Computed values

| Formula | Symmetry | Case | experimental value | Theory | Calculated E_gap [eV] |
|---|---|---|---|---|---|
| AgAsSe2 | R-3m | at the r2SCAN geometry | AgAsSe2 (rocksalt (B1), Fm-3m): band gap 0.9 eV | HSE06 with spin-orbit coupling | 0.36 |
| hexagonal lanthanum bromide | - | using the r2SCAN-rVV10 relaxed structure | optical gap 5.4 eV (10 K, synchrotron luminescence excitation spectra) | DD-RSH-CAM with spin-orbit coupling | 5.44 |
| BaMnF4 | Cmc21 | - | - | BLYP | 2.65 |
| Pb2O3 (lead sesquioxide) | P21/c | at the r2SCAN geometry | - | GLLB-SC | 1.95 |
| titanite (calcium titanium silicate) | C2/c | - | - | PBE0 | 5.50 |
| K2EuGeSe5 | P21/c | on the r2SCAN+rVV10 structure | band gap 1.84 eV (monoclinic) | CAM-B3LYP | 4.64 |
| kesterite-type copper zinc germanium sulfide | - | at the r2SCAN geometry | band gap 2.25 eV (single crystal, spectroscopic ellipsometry at room temperature) | LC-ωPBE | 6.74 |
| double perovskite WCoBa2O6 | - | - | optical gap 2.32 eV (powder, surface photovoltage at room temperature) | HSEsol | 2.66 |
| triclinic copper tungstate | - | - | band gap 2.25 eV | DFT-r2SCAN | 1.28 |
| Ba2GdNbO6 | I4/m | - | - | DFT-PBEsol | 2.82 |
| RbY(TeO3)2 | Pnma | on the r2SCAN structure | - | G0W0@r²SCAN | 5.37 |
| IrSe2 (iridium diselenide) | Pnma | - | optical gap 1.0 eV (300 K, direct, approximate) | HSE06+D3 | 0.83 |